rutile germanium dioxide in P42/mnm, Pb_Ge defect, 1-in-8 replacement by CAM-B3LYP => calculated largest gap near E_F 6.076 eV, calculated E_LUMO − E_HOMO 6.076 eV; vs expt.: undoped GeO2 (rutile, P42/mnm): band gap 4.68 eV (10 K, optical absorption)